Computed values

We ran the RPA on formation and cohesion (on PBEsol's orbitals) on Li2AuBi (space group No. 216) and found that its cohesive energy in the random-phase approximation is 2.62 eV atom⁻¹ and its ΔE_f^RPA is -0.45 eV atom⁻¹. When PbMg(CO3)2 (space group No. 148) is calculated with r²SCAN+rVV10, the shear modulus is 39 GPa and the Young's modulus E is 104 GPa. When La3Mn2As2F7 (space group No. 44) is calculated with r²SCAN+U, the density ρ is 5.15 g cm⁻³ and the energy relative to the most stable decomposition products is 9 meV per atom. We ran r²SCAN, on the structure from r²SCAN on Mg3AsN (space group No. 74) and found that its optical relative permittivity at the r²SCAN level is 8.52. When Rb2LiFeCl6 (space group No. 127) is calculated with r²SCAN+U+rVV10, the energy relative to the most stable decomposition products is 27 meV per atom. We ran HSE06+D3 on K2LaBiTe4 (space group R-3m) and found that its V/N is 35 Å3/atom. We ran r²SCAN+U on Ba2PdUO6 (space group No. 225) and found that its heat of formation is -2.7 eV atom⁻¹. When Li7V2F11 (space group No. 12) is calculated with r²SCAN+U, the net magnetic moment μ is 0.0 μ_B/atom. We ran r2SCAN on ScTiBe4 (space group No. 164) and found that its shear modulus is 91 GPa and its Young's modulus E is 212 GPa. When cubic Laves phase LaAl2 (space group Fd-3m) is calculated with PBEsol, the V/N is 22 Å3/atom. When Ba2NiPoO6 (space group No. 225) (double counting: following, kelvin: 600) is calculated with PBEsol+DMFT at 600 K, paramagnetic, the E_g (DMFT, paramagnetic) is 0.4 eV, the largest long-lived local moment along one axis in paramagnetic DMFT is 1.8 μB and the largest instantaneous local magnetic moment along one axis from DMFT is 1.83 μB. We ran r2SCAN on Au2BeGa2 (space group No. 164) and found that its net magnetic moment μ is 0.0 μ_B/atom. We ran r2SCAN on Ag2ZnSiS4 (space group Pc) and found that its V/N is 21 Å3/atom. When NaNb3O8 (space group Pccm) is calculated with r2SCAN, the net magnetic moment μ is 0.0 μ_B/atom. We ran r2SCAN on Ta3ReS6 (space group No. 182) and found that its net magnetic moment μ is 0.0 μ_B/atom. When La2NiCoO6 (space group No. 148) is calculated with r²SCAN+U, the net magnetic moment μ is 0.3 μ_B/atom. When BOF (space group No. 31) is calculated with r²SCAN+D4, the ε(0) is 4. We ran r²SCAN+U on Fe5Ti9O26 (space group No. 2) and found that its largest local moment is 3.87 μB, its magnetization is 0.11 T and its energy of the lowest non-ferromagnetic order relative to the ferromagnetic state is -76 meV per magnetic atom. When Ta2OsAl (space group No. 225) is calculated with r2SCAN, the heat of formation is -0.1 eV atom⁻¹. When ZnV2O6 (space group No. 139) is calculated with r²SCAN+U, the heat of formation is -2.2 eV atom⁻¹. When AgReN2 (space group P63/mmc) is calculated with r2SCAN, the heat of formation is -0.1 eV atom⁻¹. We ran r2SCAN on Nd3Pt7Sb4 (space group No. 12) (remark: 4f moments left out) and found that its net magnetic moment μ is 0.0 μ_B/atom. We ran r²SCANh on SnF2 (space group No. 225) and found that its V/N is 16 Å3/atom. Experiment gives SnF2 (P212121) a volume of 18.11 Å³/atom (diffraction). When SnMoF5 (space group No. 15) is calculated with r²SCAN+U, the net magnetic moment μ is 0.0 μ_B/atom.